Formula & Space group & System & Method & Remark & Result & experimental value \\
\hline
InGaO$_{3}$ & R-3 & applied [1-100]–[11-20] shear of +1.12% & PET-OMAD-S (machine-learned potential) & - & energy relative to the unstrained cell 0.362 meV/atom; shear stress 0.920 GPa & - \\
FeCo$_{3}$ & Cmmm & under uniaxial strain of +1.5% in the [001] direction & EAM (force field) & - & volume 11.2 Å³/atom & - \\
Li$_{5}$AgCl$_{6}$ & C2/m & - & DFT (LDA) & - & hole mass (harmonic mean over directions) 1.614 m_e & - \\
ordered CaZr$_{0.5}$Ti$_{0.5}$O$_{3}$ & P4/mmm & - & LDA+U & doubtful & hole mass (harmonic mean over directions) 1.228 m_e & - \\
Ti$_{6}$NbN$_{7}$ & R-3m & - & DFT-r2SCAN & doubtful: it includes the strain energy of another functional's geometry & formation energy -1.83 eV/atom & - \\
hafnium mononitride & P-6m2 & at 5 GPa & PET-MAD-S 1.6 (machine-learned potential) & - & volume 11.5 Å³/atom & HfN (Fm-3m) at ambient pressure: volume 11.53 Å³/atom (diffraction) \\
AuAgO$_{8}$Br$_{2}$ & R3m & at 3 GPa & DFT (LDA) & - & mean electron effective mass 0.33 m_e & - \\
ordered Sb$_{2}$S$_{1.5}$Se$_{0.5}$Te & - & 2D sheet, uniaxial ΔL/L$_{0}$ = -2.4% along the in-plane direction orthogonal to a shortest lattice vector & HSE06@PBE & - & calculated band gap 1.19 eV & - \\
ordered In$_{0.5}$Ga$_{1.5}$O$_{3}$ & Cm & - & PET-OMat-S (machine-learned potential) & - & volume 11.9 Å³/atom & - \\
Ca$_{2}$AlTaO$_{6}$ & P4/mmm & - & SevenNet-l3i5 (machine-learned potential) & - & bulk modulus 176 GPa & - \\
Hf2ZrSe6 & Immm & - & WC & - & calculated band gap 0.00 eV & - \\
ordered PbZr$_{0.5}$Ti$_{0.5}$O$_{3}$ & P4/mmm & - & DFT-PBE & - & lattice constant a 5.749 Å; lattice constant c 4.108 Å; density 7.945 g/cm³; mean distance to the nearest neighbour 2.174 Å & - \\
Cu6Hg3As4S12 & R3 & +0.5% uniaxial strain along [0001] & DFT-PBE & - & mean transverse strain -0.127 % & - \\
TaNi3 & Pmmn & -3.6% uniaxial strain along [001] & EAM (force field) & - & energy relative to the unstrained cell 10.70 meV/atom; uniaxial stress, positive in tension -8.229 GPa & - \\
TiRuO$_{4}$ & P-42$_{1}$m & - & DFT-r2SCAN & - & elastic constant C33 341.0 GPa; elastic constant C44 120.2 GPa & - \\
MnPtCoNi$_{5}$ & Pmmm & - & DFT-r2SCAN & - & density of states within about 0.2 eV of the Fermi level 0.808 states/eV per atom; spin polarisation near the Fermi level -63.10 %; largest spin moment on one atom 3.604 μB & - \\
Zn2SnGeO6 & R3 & +0.8% biaxial strain in the (10-10) plane & SevenNet-0 (machine-learned potential) & - & volume 10.9 Å³/atom & - \\
BiInSe$_{3}$ & - & 2D sheet, biaxially strained in plane by +1.6% & PBE+D4 & - & calculated smallest direct gap 1.407 eV & - \\
1:2 ordered perovskite barium magnesium niobate & - & - & DFT-PBE & - & lattice constant a 5.824 Å; lattice constant c 7.147 Å; density 6.060 g/cm³; mean distance to the nearest neighbour 2.178 Å & a = 5.8, c = 7.09 Å (powder X-ray diffraction), density 6.236 g/cm³ (1:2 ordered hexagonal perovskite, theoretical density from lattice parameters) \\
O3-sodium cobalt oxide & R-3m & under uniaxial strain of +2.4% in the [1-100] direction & DFT-r2SCAN & doubtful & energy relative to the unstrained cell 5.046 meV/atom & - \\
Ca2BiTaO6 & Pmm2 & - & LAK & - & calculated smallest direct gap 2.424 eV & - \\
LaNbO4 & P2/c & on the lattice of YNbO4 & DFT-r2SCAN & - & calculated band gap 3.95 eV & unstrained LaNbO4 (monoclinic fergusonite, C2/c): band gap 4.35 eV (powder, UV-vis diffuse reflectance) \\
ordered CdS$_{0.8}$Se$_{0.2}$ & R3m & biaxially strained by +1.6% in the (10-10) plane, cell otherwise fixed & SevenNet-l3i5 (machine-learned potential) & - & energy relative to the unstrained cell 4.883 meV/atom; mean in-plane stress, positive in tension 1.759 GPa & - \\
Ti$_{3}$AlN & Pm-3m & under uniaxial strain of +2% in the [110] direction & DFT (LDA) & doubtful & energy relative to the unstrained cell 1.840 meV/atom & - \\
cubic perovskite PbMoO3 & Pm-3m & at 6 GPa & DFT-PBEsol & - & lattice constant a 3.939 Å; density 9.542 g/cm³; mean distance to the nearest neighbour 2.133 Å; shortest distance from O to its first shell of neighbours 1.969 Å; longest distance from O to its first shell of neighbours 1.969 Å; change in volume -2.683 % & PbMoO3 (Pm-3m) at ambient pressure: a = 3.999 Å (neutron powder diffraction at room temperature) \\
BaPbSn$_{2}$O$_{6}$ & Pmm2 & - & DFT-PBEsol & doubtful & calculated band gap 0.97 eV & - \\
ordered ZnS$_{0.5}$Se$_{0.5}$ & F-43m & - & DFT-PBEsol & doubtful: it includes the strain energy of another functional's geometry & energy relative to the R3m order -0.012 meV/atom & - \\
B1 zirconium mononitride & - & biaxial ε$_{∥}$ = +4.5%, (110) plane & RPBE & - & volume 13.1 Å³/atom & unstrained ZrN (Fm-3m): volume 11.99 Å³/atom (diffraction) \\
B2 TiRu & Pm-3m & at 4.5 GPa & DFT-PBE & - & lattice constant a 3.060 Å; density 8.633 g/cm³; mean distance to the nearest neighbour 2.650 Å; shortest distance from Ru to its first shell of neighbours 2.650 Å; longest distance from Ru to its first shell of neighbours 2.650 Å; change in volume -2.008 % & TiRu (B2, Pm-3m) at ambient pressure: a = 3.07 Å \\
Hf$_{2}$TiNbO$_{8}$ & P2/m & - & DFT-PBE & doubtful & density of states within about 0.4 eV of the Fermi level 0.300 states/eV per atom; spin polarisation near the Fermi level 32.05 % & - \\
Sc$_{3}$GaO$_{6}$ & R3 & biaxial ε$_{∥}$ = +1.5%, (11-20) plane & revTPSS & - & calculated band gap 4.34 eV & - \\
Fe2PtNi & Cmmm & -2% uniaxial strain along [001] & DFT (LDA) & - & net magnetic moment 1.56 μB/atom & - \\